Simulation summary

crystal & symmetry & system & theory & result & experiment \\
\hline
SnNiCuAg & F$\bar{4}$3m & +1.5% biaxial strain in the (001) plane & DFT (PBE) & density of states N(E) averaged over approximately E$_F$ ± 0.2 eV 0.419 states/eV per atom; avg. Fermi velocity v$_F$ 8.003 10⁵ m/s; ΔE vs. the undeformed cell 0.678 meV per atom & - \\
ZnZr$_2$Ti & R$\bar{3}$m & - & DFT (PBE) & E$_{form}$ 0.0 eV per atom & - \\
TiW$_2$ZrSi$_4$ & Pmm2 & -0.5% biaxial strain in the (100) plane & DFT (r2SCAN) & density of states N(E) averaged over approximately E$_F$ ± 0.2 eV 0.392 states/eV per atom & - \\
pyrochlore Mn$_2$Y$_2$O$_7$ & - & -2.25% uniaxial strain along [001] & DFT (PBEsol) & cell volume per atom 11 A^3/atom & unstrained Mn2Y2O7 (Fd-3m): volume 11.03 Å³/atom (diffraction) \\